First-principles data

When PbO (P4/nmm) is measured, the volume is 19.83 Å³/atom (295 K, diffraction). Within rVV10, PbO (space group Pmn21) is found to have a V/N of 19.5 Å³/atom. Within PET-MAD-S 1.6 (machine-learned potential), LiAuCu (space group Imma) is found to have a compression modulus of 78 GPa. Within DFT-r2SCAN, δ-AuSn (+2% biaxial strain in the (10-10) plane) (remark: doubtful) is found to have an elastic strain energy of 3.654 meV atom⁻¹. Rb₂PbO₃ (space group Cmcm) was studied in SevenNet-0 (machine-learned potential) (remark: without LO-TO splitting), where its highest optical phonon frequency at Γ equals 548 cm⁻¹.